| Crystal | Space group | Method | Formation energy [eV per atom] | experiment |
|---|---|---|---|---|
| Br5 Cu1 Hg1 Zn1 | C222 | r²SCAN+rVV10 | -0.6 | - |
| HfZr2N4 | R-3m | r2SCAN | -1.8 | - |
| BeSc2TiO6 | Pnma | r2SCAN | -3.5 | - |
| Ga2 In1 P3 | Imm2 | r²SCAN+rVV10 | -0.4 | - |
| Hf4 Ni1 Si1 | P4/mcc | r2SCAN | -0.5 | - |
| ZrRu3C | Pm-3m | r2SCAN | -0.4 | - |
| MgZnO2 | Pna21 | HSE06 | -2.1 | - |
| Br1 I2 O1 Ta1 | C2/m | HSE06+D3 | -1.3 | - |
| Ni1 Si1 Te1 | Pbca | r2SCAN | -0.2 | - |
| B1 La1 Rh3 | Pm-3m | LDA | -0.7 | - |
| C4 Re1 Sc3 | Immm | r2SCAN | -0.5 | - |
| O4 Pt1 V1 | Pc | r²SCAN+U | -1.6 | - |
| SiS2 | I-4 | HSE06 | -0.7 | SiS2 (Ibam): formation enthalpy -250 kJ/mol (298 K, thermochemical tables) |
| Ge2 Mg1 Tb2 | P4/mbm | r2SCAN | -0.9 | - |
| Fe2Al3Si | Fd-3m | r2SCAN | -0.3 | - |
| F9 O6 Y7 | Pc | r2SCAN | -4.3 | - |